Calculations on C14 Co2Ta with DFT (PBEsol) yield an atomic volume of 12.2 Å^3/atom. Experimentally, Co2Ta (Fd-3m) has a volume of 12.59 Å³/atom (diffraction).
Calculations on Zr2ScFe2Cu [I4mm] (+3.6% biaxial strain in the (110) plane, other dimensions held) with DFT (r2SCAN) yield a computed energy gap of 0.00 eV.
Calculations on β-PbO (+2% uniaxial strain along [010], other dimensions held) with AK13 yield a median optical excitation energy of 6.125 eV.
With DFT (r2SCAN), we obtain for TiZrGe2O8 [I-4] (remark: doubtful) a directionally averaged hole effective mass (harmonic mean) of 1.626 m₀.
Calculations on Ba2Cs2AsSb [P4mm] with hybrid DFT (HSE06) yield an average electron effective mass of 0.28 m₀.
With hybrid DFT (HSE06), we obtain for Ag2Nb3 [P6_3/mmc] an atomic volume of 20.4 Å^3/atom.
Calculations on Zr4NbC5 [I4/m] with hybrid DFT (HSE06) yield a computed energy gap of 0.00 eV.
With DFT (r2SCAN), we obtain for Pt2WS4Te2 [C2/m] an atomic volume of 22.9 Å^3/atom.
With DFT (r2SCAN), we obtain for Au7Ag5Sb4O16 [P2] a density of 9.491 g/cm^3, a mean NN distance of 2.085 angstrom, a lattice constant a of 6.711 angstrom, a cell length b of 7.060 angstrom, a lattice constant c of 9.868 angstrom and an angle β between the conventional lattice vectors a and c of 95.17 deg.
With DFT (PBEsol), we obtain for BaSrScTiO6 [F-43m] a ΔHf of -3.07 eV per atom.
Calculations on Cd5BeS3Te3 [Cm] (-3.6% biaxial strain in the (001) plane, other dimensions held) with DFT (PBEsol) yield a directionally averaged hole effective mass (harmonic mean) of 0.286 m₀, an energy difference ΔE with respect to the unstrained lattice of 28.83 meV/atom and a mean biaxial stress (tension positive) of -4.987 GPa.
Calculations on dolomite-type CdMgC2O6 [R-3] (-1.5% uniaxial strain along [11-20]) with DFT (PBEsol) (remark: doubtful) yield a directionally averaged hole effective mass (harmonic mean) of 2.591 m₀.
Calculations on AuCa2O2Cl [R-3m] with MS0 yield an average electron effective mass of 0.53 m₀.
Calculations on Pd7Sn3 [C2/m] (+1% biaxial strain in the (001) plane) with HSE03 yield a density of states within about 0.2 eV of the Fermi energy of 0.352 states/eV per atom, an energy difference ΔE with respect to the unstrained lattice of 2.153 meV/atom and a mean biaxial stress (tension positive) of 2.007 GPa.
With hybrid DFT (HSE06), we obtain for BaSCl [C2/m] (remark: doubtful: two programs disagree under PBEsol) a directionally averaged hole effective mass (harmonic mean) of 3.070 m₀.
Calculations on TiNb2Pb3O9 [P-3m1] (on the lattice of Ba3Nb2TiO9) with HISS yield a computed energy gap of 0.00 eV.
With DFT (LDA), we obtain for KMg4PAs2 [P4/mmm] (at 4 GPa) a computed energy gap of 0.86 eV.
With rev-vdW-DF2, we obtain for BiN9 [R-3] a computed minimum direct band gap of 2.453 eV.
Calculations on alpha-MoB2 with HISS yield a computed energy gap of 0.00 eV. Experiment gives MoB2 (P6/mmm) a band gap of 0 eV (hexagonal, metallic, no gap).
With DFT (PBEsol), we obtain for orthorhombic CV2 (+2% uniaxial strain along [100]) an atomic volume of 10.8 Å^3/atom. Measurements on unstrained CV2 (Pbcn) find a volume of 10.99 Å³/atom (diffraction).
Calculations on Na5HF4 [C2/m] with hybrid DFT (HSE06) yield a computed minimum direct band gap of 6.753 eV.
With DFT (LDA), we obtain for Co3GeSi [Cmcm] (spins ferromagnetic) a density of states within about 0.4 eV of the Fermi energy of 0.853 states/eV per atom, a spin polarisation of the electronic states near the Fermi level of -14.20 % and a maximum local spin moment of 0.425 Bohr magnetons.
With SevenNet-0+D3(BJ) (machine-learned potential), we obtain for H4GeNI3 [R3] (remark: doubtful: it relaxed to a cell whose proportions differ from the given one's by over 8%) an atomic volume of 21.4 Å^3/atom.
Calculations on Pb2In [I4/mmm] with DFT (r2SCAN) yield a density of states within about 0.2 eV of the Fermi energy of 0.490 states/eV per atom.